Simulation summary

PBE predicts that Ag5 C2 Fe5 in F4̄3m, #216 has a lattice constant a of 10.84 Å.
r²SCAN predicts that ordered Hf₀.₂₅Zr₀.₂₅Ti₀.₅Si₂ in Amm2, #38 (ε_biax = -2% in the (001) plane) has a lattice constant a of 7.073 Å, a lattice constant b of 3.526 Å, a lattice constant c of 14.40 Å, a density of 5.456 g/cm³, a mean distance to the nearest neighbour of 2.487 Å and a shortest distance from Ti to its first shell of neighbours of 2.562 Å.
PBEsol predicts that ordered VTa₀.₅Nb₀.₅O₄ in Imm2, #44 (FM spin arrangement) has a lattice constant a of 6.624 Å, a lattice constant b of 6.628 Å, a lattice constant c of 5.914 Å, a density of 6.443 g/cm³ and a mean distance to the nearest neighbour of 1.964 Å.
PBEsol predicts that In2 N8 Si3 Zn3 in Pm, #6 (-1.5% uniaxial deformation along [100]) has a lattice constant a of 5.567 Å, a lattice constant b of 3.142 Å, a lattice constant c of 10.50 Å, a density of 5.628 g/cm³, a mean distance to the nearest neighbour of 1.841 Å and a shortest distance from N to its first shell of neighbours of 1.694 Å.
PBEsol predicts that C15 ZrW₂ (+2.4% uniaxial deformation along [111]) has a lattice constant a of 7.603 Å, a density of 13.88 g/cm³, a mean distance to the nearest neighbour of 2.823 Å, a shortest distance from W to its first shell of neighbours of 2.660 Å, a longest distance from W to its first shell of neighbours of 2.716 Å and a mean transverse strain of -0.700 %. In the lab, unstrained ZrW2 (C15, Fd-3m) shows a = 7.621 Å. In the lab, unstrained ZrW2 (Cu2Mg type, Fd-3m) shows a density of 14.31 g/cm³.
PBE predicts that Br6 Cd1 Pb1 Rb2 in P4/mmm, #123 (at 1.5 GPa) has a lattice constant a of 5.711 Å, a lattice constant c of 11.19 Å, a density of 4.415 g/cm³, a mean distance to the nearest neighbour of 2.989 Å and a mean distance from the Cd site to its 2 nearest neighbours of 2.646 Å.
PBEsol gives BaCoOSe in Cmcm a lattice constant a of 4.040 Å, a lattice constant b of 12.80 Å, a lattice constant c of 6.098 Å, a density of 6.134 g/cm³, a mean distance to the nearest neighbour of 2.267 Å and a shortest distance from Se to its first shell of neighbours of 2.395 Å.
rVV10 predicts that GeSc2Te4 in R-3m has a lattice constant a of 4.208 Å, a lattice constant c of 41.23 Å, a density of 5.301 g/cm³ and a mean distance to the nearest neighbour of 2.934 Å.
PBE gives Cr1 N3 Nb1 V1 in P6̄, #174 a lattice constant a of 4.994 Å, a lattice constant c of 2.806 Å, a density of 6.519 g/cm³ and a mean distance to the nearest neighbour of 1.949 Å.
PBE+D3(BJ) gives C7 Pb1 Si4 in P6̄, #174 (+0.75% uniaxial deformation along [11̄00]) a lattice constant a of 5.370 Å, a lattice constant c of 6.540 Å, a density of 4.125 g/cm³, a mean distance to the nearest neighbour of 1.702 Å, a shortest distance from C to its first shell of neighbours of 1.440 Å and a longest distance from C to its first shell of neighbours of 1.804 Å.
PBE predicts that Ga2 Pt3 Zn3 in Pmm2, #25 has a lattice constant a of 4.582 Å, a lattice constant b of 5.679 Å, a lattice constant c of 4.660 Å, a density of 12.61 g/cm³ and a mean distance to the nearest neighbour of 2.635 Å.
PBE+D3(BJ) predicts that Re1 S4 Zr1 in P6̄m2, #187 has a lattice constant a of 3.379 Å, a lattice constant c of 11.76 Å, a density of 5.795 g/cm³, a mean distance to the nearest neighbour of 2.476 Å, a shortest distance from Zr to its first shell of neighbours of 2.535 Å and a longest distance from Zr to its first shell of neighbours of 2.535 Å.
PBE predicts that Ge4 Ti1 V1 in F222, #22 (+0.8% uniaxial deformation along [100]) has a lattice constant a of 5.024 Å, a lattice constant b of 8.551 Å, a lattice constant c of 8.702 Å, a density of 6.918 g/cm³, a mean distance to the nearest neighbour of 2.607 Å and a shortest distance from Ti to its first shell of neighbours of 2.604 Å.
PBE+U gives Co8 Gd3 Mg1 in R3m, #160 a lattice constant a of 5.049 Å and a lattice constant c of 24.83 Å.
PBEsol predicts that alpha-B₂O₃ has a lattice constant a of 4.351 Å, a lattice constant c of 8.340 Å, a density of 2.537 g/cm³ and a mean distance to the nearest neighbour of 1.372 Å. When it is measured, a = 4.336, c = 8.34 Å and the density is 2.56 g/cm³ (B2O3-I (hexagonal)).
PBEsol predicts that B1 Ga1 Ge1 O1 in P3m1, #156 (at 10 GPa) has a lattice constant a of 3.314 Å, a lattice constant c of 5.318 Å, a density of 5.554 g/cm³, a mean distance to the nearest neighbour of 1.800 Å and a mean distance from the Ge site to its 3 nearest neighbours of 2.027 Å.